First-principles data

PBEsol run on MgIrRhAl (F-43m) finished: V/N = 13.8 Å^3/atom
PET-OMat-S (machine-learned potential) run on Y3LiNiCuAl3 (P-6) finished: V/N = 19.5 Å^3/atom
PET-MAD-S 1.6 (machine-learned potential) run on Zn2Sn2As3Sb (C2), -0.8% isotropic strain within the (001) plane finished: V/N = 26.5 Å^3/atom
r2SCAN+SOC run on Sc4InGeC2 (P-6m2) finished: V/N = 17.6 Å^3/atom
LC-ωPBE+SOC run on BaSrAgBi (F-43m), at 4 gigapascals finished: V/N = 31.2 Å^3/atom
PET-OMat-S (machine-learned potential) run on Zn6S3Se2Te (R3m) finished: V/N = 22.8 Å^3/atom
PBEsol run on Zr3N2O3 (Cmcm) finished: V/N = 14.1 Å^3/atom
PBEsol run on Sr2SeH2 (P-3m1) finished: V/N = 21.7 Å^3/atom
HSE06 run on ScIn3Bi2O4 (Amm2) finished: V/N = 18.8 Å^3/atom
LDA run on Hg4SiGe3Te4 (P3m1) finished: V/N = 24.7 Å^3/atom
HSE06 run on NaInS2 (P3m1) finished: V/N = 23.2 Å^3/atom [measured: NaInS2 (R-3m): volume = 20.76 Å³/atom (diffraction)]
r2SCAN+SOC run on RuIr3 (Pm-3m) finished: V/N = 14.0 Å^3/atom
r2SCAN run on Cd4STe3 (P3m1) finished: V/N = 32.7 Å^3/atom
PET-OMAD-S (machine-learned potential) run on AgAl3P2Se2 (P-4m2) finished: V/N = 22.2 Å^3/atom
PET-MAD-S 1.6 (machine-learned potential) run on NbIr2Al (Fm-3m) finished: V/N = 15.3 Å^3/atom
MACE-MPA-0 (machine-learned potential) run on Li2Mg2TlGaO6 (C2), +0.75% biaxial strain in the (001) plane finished: V/N = 10.4 Å^3/atom